compound & symmetry & system & observed & functional & remark & result \\
\hline
cotunnite (PbCl$_2$) & - & - & band gap 4.86 eV (probably a direct gap, at an unstated temperature, from optical spectra, on microcrystals embedded in NaCl) & GW (G0W0@r²SCAN) & - & computed lowest direct band-gap energy E$_{dir}$ 5.464 eV \\
Au$_5$NiBi & P4/mmm & - & - & HSE06 & doubtful & polycrystalline shear modulus in the Voigt-Reuss-Hill approximation 28.78 GPa; Hill-averaged Young's modulus 79.45 GPa; Hill-averaged Poisson ratio 0.380 \\
Ga$_4$C$_2$SSe & I-4 & - & - & PBEsol & - & bulk modulus B$_0$ 111 GPa \\
K$_2$CdSnI$_6$ & R3 & - & - & PBEsol & - & lowest q = 0 optical phonon frequency ν$_{opt}$ (minus sign if imaginary) 26.47 cm^-1 \\
HfMnRhFe & P4$_2$22 & - & - & PBEsol & - & heat of formation -0.24 eV/atom \\
ordered SnS$_{0.75}$Te$_{0.25}$ & Cmmm & under an applied pressure of 8 GPa & - & r2SCAN & - & computed energy gap 0.00 eV \\
TaMo$_8$ & I4/mmm & - & - & optPBE-vdW & - & heat of formation -0.06 eV/atom \\
Ta$_2$Ir & I4/mmm & +2% uniaxial deformation along [001], cell otherwise fixed & - & MS2 & - & DOS near E$_F$ (about ±0.2 eV) 0.905 states/eV per atom; mean Fermi speed 4.065 10⁵ m/s; strain energy E$_s$ 8.098 meV per atom; uniaxial stress σ (positive in tension) 7.973 GPa \\
Cu$_2$CdSnTe$_4$ & Aem2 & - & - & r²SCAN+SOC & - & DOS near E$_F$ (about ±0.4 eV) 0.294 states/eV per atom \\
GeSi4C & Imm2 & +1.6% uniaxial strain along [010] & - & r2SCAN & - & computed energy gap 0.00 eV \\
ZrCr4Co & P4/mmm & - & - & PBEsol+SOC & doubtful & net magnetization 0.19 Bohr magnetons per atom \\
Mo$_5$Ge$_3$ & I4/mcm & under an applied pressure of 4 GPa & - & r2SCAN & - & DOS near E$_F$ (about ±0.4 eV) 0.621 states/eV per atom \\
V$_5$CuFe$_4$ & P4/mmm & - & - & PBEsol & - & heat of formation -0.08 eV/atom \\
MnCo3Ga2 & P-3m1 & - & - & PBEsol & - & V/N 11.3 Å3/atom \\
PbHfO$_3$ & I4/mcm & - & - & HSE06 & - & calculated density 10.47 g/cm^3; average nearest-neighbor distance ⟨d$_{NN}$⟩ 2.188 angstrom; lattice parameter a 5.764 angstrom; unit-cell parameter c 8.284 angstrom; average of the 8 shortest interatomic distances from the Pb site 2.766 angstrom \\
TlHgSbBr$_6$ & P312 & - & - & r2SCAN & - & hole effective mass m$_h$* harmonically averaged over directions 2.140 m₀; polycrystalline shear modulus in the Voigt-Reuss-Hill approximation 4.11 GPa; Hill-averaged Young's modulus 11.33 GPa; C$_{11}$ 28.46 GPa; C$_{12}$ 17.19 GPa \\
HfNb3Co8Cu4 & Pm-3m & - & - & AM05 & doubtful: it includes the strain energy of another functional's geometry & heat of formation -0.10 eV/atom \\
Te4As3PSe2 & Cm & on the lattice of Te4As3PS2 & - & HSE06+D3(BJ) & - & computed lowest direct band-gap energy E$_{dir}$ 0.594 eV \\
Ta$_2$MoO$_6$ & P-31m & - & - & HSE03 & - & computed energy gap 0.00 eV \\
Ba2Au3Al4As & P-4m2 & - & - & PBEsol & - & lowest q = 0 optical phonon frequency ν$_{opt}$ (minus sign if imaginary) 37.93 cm^-1 \\
Ti$_6$MoFe & I4/mmm & - & - & EAM (force field) & - & bulk modulus B$_0$ 128 GPa \\
Hg2Mn6S7Se & P3m1 & - & - & MACE-MPA-0 (machine-learned potential) & not the ground state & V/N 24.4 Å3/atom \\
C$_{14}$H$_{14}$N$_4$O$_6$ & P-1 & +1.5% uniaxial strain parallel to [100] & unstrained C14H14N4O6 (P-1): volume 8.87 Å³/atom (100 K, diffraction) & PET-MAD-S 1.6+D3(BJ) (machine-learned potential) & - & V/N 8.8 Å3/atom \\
Ga$_2$B$_2$N$_3$As & Imm2 & - & - & rev-vdW-DF2 & - & heat of formation -0.02 eV/atom \\